Computed values

At the PBE level, Zn2SnSiO6 (R3) shows a unit-cell parameter a of 5.135 Å and a unit-cell edge length c of 13.95 Å.
According to PBEsol+U, the NaCoF4 (010) surface (Cmmm) (slab thickness = 14.2 Å) has a largest atomic spin magnetic moment of 3.250 Bohr magnetons.
At the optB88-vdW level, the (110) surface of fcc Ir (Fm-3m) (12.2 Å film) (remark: doubtful: it includes the strain energy of another functional's geometry) shows a surface formation energy of 3.2 J m⁻².
According to PBEsol, Cs2PtCl3F3 (Fmm2) has a formation enthalpy of -1.8 eV per atom.
According to r²SCAN, the chalcopyrite CuInSe2 (110) surface (I-42d) (slab thickness = 4.1 Å) has a calculated minimum direct band gap of 1.524 eV. When bulk CuInSe2 (I-42d) is measured, the band gap is 1.04 eV (298 K).
According to LDA, the Ce_Si defect (6-fold site) in GeSi2N4 (R3m) (site fraction 1/8) has a unit-cell parameter a of 5.717 Å, a unit-cell edge length c of 13.98 Å, an average distance from the dopant site to its 6 nearest neighbors of 2.185 Å and a per-atom volume change ΔV/V_0 of 7.843 %.
According to SCAN, Cd3S2Se (Cm) (remark: doubtful: it includes the strain energy of another functional's geometry) has a formation enthalpy of -0.7 eV per atom.
According to PBE, the (100) surface of Ga2AlP3 (I-4m2) (5.8 Å film) has an ionization potential (IP) of 5.5 eV.
According to r²SCAN, InBP2 (P3m1) (remark: doubtful: the average over energy may be far from the value at the Fermi level itself, and can even change the other way) has a DOS near E_F (about ±0.4 eV) of 0.077 states/eV per atom.
According to PBE, the (100) surface of Mg4ZnS5 (C2/m) (15.9 Å film) has an ionization potential (IP) of 5.0 eV.
According to RPBE, the WC-type NbN (11-20) surface (P-6m2) (slab thickness = 5.9 Å) (remark: doubtful: it includes the strain energy of another functional's geometry) has a surface formation energy of 2.6 J m⁻².
According to PBEsol, the Al_In[0] defect in InAl2Sb3 (Cm) (30-site supercell, all Δμ = 0 relative to the elemental phases) has a defect formation energy of -0.1 eV.
According to HSE06@PBE, the ordered Sn0.5Ge0.5O2 (100) surface (Cmmm) (slab thickness = 12.9 Å) has a calculated VBM–CBM gap of 2.3 eV.
At the WC level, the N_O defect (2-fold site) in K2Pb2Si2O7 (P-3) (site fraction 1/14) (remark: doubtful) shows a total magnetization of the cell of 1 Bohr magnetons and a largest atomic spin magnetic moment of 0.437 Bohr magnetons.
At the LAK level, the (010) surface of TiGeO4 (Cmmm) (6.5 Å film) shows a calculated VBM–CBM gap of 2.4 eV.
At the PBEsol level, BaPbSn2O6 (Fm-3m) shows a formation enthalpy of -1.9 eV per atom.
At the r²SCAN level, the Ti2ZrCN2 (110) surface (I4/mmm) (slab thickness = 8.8 Å) shows a work function φ of 2.9 eV.
At the PBE level, the CeGa2Al2 (100) surface (I4/mmm) (slab thickness = 4.2 Å) shows a work function φ of 4.2 eV.
At the PET-OMAD-S (machine-learned potential) level, the (010) surface of In2Ga2As3Sb (Cm) (10.6 Å film) shows a surface formation energy of 0.5 J m⁻².
At the r2SCAN+D3(BJ) level, the InAl2As2Sb (010) surface (Imm2) (slab thickness = 8.5 Å) shows a calculated minimum direct band gap of 1.196 eV.
According to r²SCAN, a (010) film of Fe2Co (about 8 Å thick ({110} on the underlying cubic axes)) has a DOS near E_F (about ±0.2 eV) of 0.556 states/eV per atom, a spin polarisation of the electronic states near the Fermi level of -59.26 % and a largest atomic spin magnetic moment of 2.950 Bohr magnetons.
At the PBE level, the V_H[0] defect (site 2 of 3) in CsLiH4SO5 (Cm) (24-site supercell, all Δμ = 0 relative to the elemental phases) shows a defect formation energy of 2.7 eV.
According to PBEsol, the In2Ga2AlAs5 (11-20) surface (R3m) (slab thickness = 4.1 Å) has a surface formation energy of 0.5 J m⁻².
According to r²SCAN, the N_i[0] defect in hcp Cu (36 atoms/cell) has a DOS near E_F (about ±0.4 eV) of 0.269 states/eV per atom.
According to PBEsol, Mn substituting for Fe in bcc Fe (Im-3m) (6.25% Mn) has a unit-cell parameter a of 2.785 Å, an average distance from the dopant site to its 8 nearest neighbors of 2.402 Å and a per-atom volume change ΔV/V_0 of -0.261 %.
At the HSE06@PBE level, the CdZnSSe (11-20) surface (P3m1) (slab thickness = 8.2 Å) shows a calculated VBM–CBM gap of 2.8 eV. In experiments on Cd0.5Zn0.5S0.5Se0.5 (wurtzite, P63mc), the band gap is 2.45 eV (film, 300 K, optical transmission).
According to PBEsol, Y2ZnSe4 (Fd-3m) has a unit-cell parameter a of 11.34 Å.
At the PBE+D3(BJ) level, a two-dimensional crystal of ZrSnS4 (P2/m) (2-layer-thick film) (remark: doubtful: the gap is so narrow that the bands may be inverted) shows an electron band mass of 0.37 m_0.
At the LDA level, a sheet of Ga2SeS shows a calculated VBM–CBM gap of 2.0 eV.
At the SCAN level, ordered Sn0.375Si0.125Ge0.5 (P3m1) shows a DOS near E_F (about ±0.4 eV) of 0.149 states/eV per atom.
At the r²SCAN level, Zn substituting for Si (next to 4 Pd and 4 Pt) in Pt2Pd2GeSi (Cm) (1 in 6) (remark: doubtful: it includes the strain energy of another functional's geometry) shows an energy of substitution of 0.9 eV.
At the LDA level, the rutile HfO2 (110) surface (P4_2/mnm) (slab thickness = 13.5 Å) shows an ionization potential (IP) of 7.7 eV.